BaPbTi₂O₆ (space group P4mm) by DFT (PBE) → theoretical band gap 1.57 eV
Cd₇Se₂Te₅ (space group R3m) by hybrid DFT (HSE06) → theoretical band gap 1.07 eV [measured: Cd7Se2Te5 (alloy, F-43m): band gap = 1.39 eV (film, 295 K, band-edge)]
Ag₃NbS₄ (space group P-43m) by GW (G₀W₀@PBE) → theoretical band gap 2.64 eV
marcasite-type RuSb2 (space group Pnnm), +2% biaxial strain in the (001) plane by B3LYP → theoretical band gap 1.11 eV [measured: unstrained RuSb2 (marcasite, Pnnm): band gap = 0.29 eV (single crystal, electrical resistivity)]
ZrSnS₄, two-dimensional (2D) nanosheet, +1% in-plane uniaxial strain perpendicular to the shortest lattice vector by DFT (PBE) → theoretical band gap 0.28 eV
Cu₂ZnSnO₄ (space group P4mm), at a pressure of 1.5 GPa by DFT (LDA) → theoretical band gap 0.00 eV
VSeO₄ (space group P2₁/c), FM by DFT (PBEsol) → theoretical band gap 0.40 eV
GeSiO₄ (space group P2₁/c), under uniaxial strain of +1% in the [100] direction by DFT (PBE) → theoretical band gap 2.75 eV
NaBe2Ge2 (space group P4/nmm) by DFT (PBE) → theoretical band gap 0.00 eV
HfS₂ (space group I-42d) by GW (G₀W₀@PBEsol) → theoretical band gap 3.14 eV [measured: HfS2 (phase not stated): band gap = 2.0 eV (bulk)]
In₂AlP₂Sb (space group P3m1) by PBEsol+D3(BJ) → theoretical band gap 0.00 eV
ZnSe (space group P63mc), on the lattice of ZnS by PBE+SOC → theoretical band gap 1.94 eV [measured: unstrained ZnSe (wurtzite, P63mc): band gap = 2.83 eV (300 K, direct)]
Co₂Ni₃Cu₃ (space group P4mm) by SCAN → theoretical band gap 0.00 eV
BeCd2HgTe4 (space group Pm), -0.75% biaxial strain in the (010) plane by PBE0@PBE → theoretical band gap 2.03 eV
MgZnSi2O6 (space group R3) by HSE03 → theoretical band gap 5.96 eV
NaZnHCl₂ (space group Pmmm), at a pressure of 5 GPa by DFT (PBE) → theoretical band gap 2.24 eV
YSc₂AlN₄ (space group I4/mmm) by DFT (r2SCAN) → theoretical band gap 0.77 eV
SnSi₃O₈ (space group C2), under uniaxial strain of +1% in the [001] direction by HSE06@PBE → theoretical band gap 5.50 eV
Zn₂SSe (space group P-4m2) by WC → theoretical band gap 1.33 eV
Ca2ScNbO6 (space group P4/mmm) by DFT (LDA) → theoretical band gap 1.30 eV
rocksalt CaS, -0.75% biaxial strain parallel to (001) by GW (G₀W₀@LDA) → theoretical band gap 4.20 eV [measured: unstrained CaS (NaCl type, Fm-3m): band gap = 4.43 eV (single crystal, 2 K, indirect, X conduction band to Γ valence band)]
Bi2Sb2Se3Te3 (space group Pm) by DFT (LDA) → theoretical band gap 0.16 eV
zincblende ScN by PBE0 → theoretical band gap 4.33 eV [measured: ScN (Fm-3m): band gap = 0.9 eV]
SnGeBi₄Te₈, two-dimensional (2D) nanosheet, +1% in-plane uniaxial strain perpendicular to the shortest lattice vector by HSEsol (remark: doubtful: the k-points may have missed a band edge, or a crossing of bands) → theoretical band gap 0.40 eV
Pb₂ZrSnO₆ (space group Fm-3m) by HSE06@PBE → theoretical band gap 3.68 eV
AsSbSeTe₂, two-dimensional (2D) nanosheet by DFT (PBEsol) → theoretical band gap 0.27 eV
Ga₇As₆Sb (space group R3m) by HSE06+D4 → theoretical band gap 0.46 eV
SnSi₂O₆ (space group C2) by hybrid DFT (HSE06) → theoretical band gap 5.07 eV
CdZn₃Se₂Te₂ (space group P-4m2) by PBEsol+D3 → theoretical band gap 0.63 eV
Ta₂O₅ (space group Cmmm), under uniaxial strain of +1% in the [010] direction by DFT (PBE) → theoretical band gap 2.25 eV [measured: unstrained Ta2O5 (phase not stated): band gap = 4.2 eV (300 K)]
BaSrOSe (space group P4/mmm), at a pressure of 4 GPa by hybrid DFT (HSE06) → theoretical band gap 2.79 eV
Bi₃SbSe₂Te₄, two-dimensional (2D) nanosheet by PBE0@PBE → theoretical band gap 2.02 eV